DFT results

B2 NiAl (Pm3̄m, #221), +6.75% shear, axes [001] and [110]
functional: HSEsol
lowest ω_opt(Γ) (< 0 if imaginary): 256.3 cm-1

Ga3AlAsSb3 (P3m1), -3% uniaxial strain along [11-20]
functional: r2SCAN meta-GGA
lowest ω_opt(Γ) (< 0 if imaginary): 39.31 cm-1

ordered Sc₀.₅In₀.₅N (R3m, #160), +1.5% strain applied along the [0001] axis
functional: r²SCANh
theoretical minimum direct band gap: 2.231 eV

NaAgF₆ (R3̄, #148)
functional: r2SCAN meta-GGA
remark: without LO-TO splitting
top zone-centre optical mode: 637 cm-1

La₂CuZn (R3m, #160)
functional: rVV10
B_0: 30 GPa

calcite CaCO₃ (R3̄c, #167), (101̄0) plane strained biaxially by +0.75%
functional: r2SCAN meta-GGA
average volume per atom: 12 Å3/atom
expt.: unstrained CaCO3 (R-3c): volume 12.25 Å³/atom (297 K, diffraction)

GaAlB2Sb4 (Amm2)
functional: r2SCAN meta-GGA
E_form: 0.2 eV per atom

KGaTe₂ (I4/mcm, #140)
functional: DFT (PBEsol)
B_0: 21 GPa

MgCdZnS₃ (R3m, #160)
functional: PET-OMAD-S (machine-learned potential)
C44: 17.11 GPa
VRH Poisson's ratio: 0.353
polycrystalline P-wave velocity: 4.883 km s⁻¹
transverse acoustic velocity v_T in polycrystalline form: 2.325 km s⁻¹
Debye characteristic temperature from elastic data: 277.3 K

CdInGaSe₂Te₂ (C2, #5), at 1 GPa
functional: PET-MAD-S 1.6 (machine-learned potential)
average volume per atom: 30 Å3/atom

Ti₂Sn (Cmmm, #65)
functional: SevenNet-0 (machine-learned potential)
E_form: -0.4 eV per atom

ordered Ba₀.₂₅Sr₀.₇₅C₂ (C2, #5)
functional: DFT (PBEsol)
B_0: 49 GPa

ScMnFeCo₃ (R3m, #160)
functional: MACE-MPA-0 (machine-learned potential)
B_0: 126 GPa

SrPb2Se3 (P-3m1)
functional: PET-MAD-S 1.6 (machine-learned potential)
average volume per atom: 30 Å3/atom

Sc₂Se₃ (C2/m, #12)
functional: DFT-LDA
theoretical minimum direct band gap: 1.082 eV
expt.: Sc2Se3 (Fddd): band gap 2.13 eV

Mg2CdZnTe4 (P-4m2)
functional: LDA+U
B_0: 44 GPa